First-principles data

tetragonal Sr₂RuNbO₆ (P4/mmm) by PBEsol → magnetic moment 0.11 μB per atom
trigonal NaMnGaF₆ (P-31c) by r2SCAN → magnetic moment 0.56 μB per atom
monoclinic H₂MnO₂ (C2/m), uniaxially strained by +2% along [100] by rev-vdW-DF2 → magnetic moment 0.00 μB per atom
orthorhombic MnFe₃Co₂Ni₂ (Fmmm), +2% equibiaxial strain in (001), other strain components zero by PBE → magnetic moment 2.07 μB per atom
ZnCuO2 (P4/mmm), on the lattice of ZnCdO2 by r2SCAN → magnetic moment 0.25 μB per atom
orthorhombic Fe₃Ni₂ (Fmmm), +0.5% (001) biaxial strain by PBEsol → magnetic moment 1.66 μB per atom; vs measured: unstrained Fe0.6Ni0.4 (alloy, Fm-3m): saturation moment per atom 1.8 μB (experimental value quoted from Swartzendruber et al.)
La2RuMnO6 (Fm-3m) by TPSS → magnetic moment 0.39 μB per atom
trigonal LaVTaO₆ (P312) by PBE → magnetic moment 0.11 μB per atom